Simulation summary

Crystal	Symmetry	Case	Theory	Remark	Result	lab value
Cs₄SnTe₄	I4̄2m, No. 121	-	r2SCAN+rVV10	-	energy of formation -1.05 eV/atom	-
Hf₂La₃N₅	I4/mmm, No. 139	-	r²SCAN	-	shear modulus 47 GPa; Young's modulus 127 GPa	-
AuCuS	Cmcm, No. 63	-	HSE06	-	calculated least direct gap 1.22 eV	-
AlGa₃O₆	R3, No. 146	-	r²SCAN	-	calculated least direct gap 4.38 eV	Al0.5Ga1.5O3 (alloy, monoclinic beta, C2/m): band gap = 5.15 eV (film, XPS energy loss onset)
Sr2RuO5	Pnma	-	r²SCAN	-	density 5.57 g/cm³; energy above competing phases 14 meV/atom; cohesive energy 5.17 eV/atom	-
Cu₂FNbO₄	P2₁/c, No. 14	-	r²SCAN	the magnetic order is undecided	net moment 0.12 μB/atom	-
O₄Sn₂V	P4₂/mbc, No. 135	-	r²SCAN	-	density 5.62 g/cm³; cohesive energy 5.13 eV/atom	-
N₃TaTi	Pnma, No. 62	-	r²SCAN	-	energy of formation -1.33 eV/atom	-
SeSiTe	R3̄m, No. 166	-	r2SCAN+rVV10	-	energy of formation -0.12 eV/atom	-
Al₈Fe₃Mn	P4/mmm, No. 123	-	r²SCAN	-	density 4.73 g/cm³; energy above competing phases 24 meV/atom; cohesive energy 4.06 eV/atom; states at Fermi level 0.10 per eV per atom	-
InSbSiSn	R3m, No. 160	-	r2SCAN+rVV10	-	density 5.18 g/cm³; energy above competing phases 138 meV/atom; cohesive energy 3.39 eV/atom; states at Fermi level 0.01 per eV per atom	-
Zn2GaSbN4	I-4	-	HSE06	-	calculated least direct gap 1.81 eV	-
Mn₂NiZn	Fm3̄m, No. 225	-	r²SCAN	-	calculated band gap 0.00 eV	-
BCo₂Tc	Cmcm, No. 63	double counting: fixed, bands: pbesol, kelvin: 600	PBEsol+DMFT at 600 K with a fixed double counting	-	magnetic ions' share of the states at the poorer edge of the gap by DMFT, taken as 0 if there is no gap or a wide band sets it 0.00 %	-
IMg₅P₃	Pmma, No. 51	-	r²SCAN	-	volume 25.5 Å³/atom	-
LaO₂₄Ti₁₅	R3̄, No. 148	-	r2SCAN+U	the magnetic order is undecided	largest atomic moment 0.71 μB; magnetisation 0.38 T; lead of parallel spins over the best other order 0.0 meV per magnetic atom	-